Simulation summary

Within DFT (PBEsol), Na₃Ca₂TaO₆ (space group Fddd) is found to have an average volume per atom of 13 Å³ per atom. Measurements on it find a volume of 12.81 Å³/atom (298 K, diffraction).
Within DFT (r2SCAN), Ti₂NiSi₂ (space group P4/mbm) is found to have an average volume per atom of 14 Å³ per atom.
Within MACE-MPA-0 (machine-learned potential), PdNi4Cu4 (space group I4/mmm) is found to have an average volume per atom of 12 Å³ per atom.
CaHfO3 (space group R-3) was studied in DFT (PBEsol), where its average volume per atom equals 13 Å³ per atom.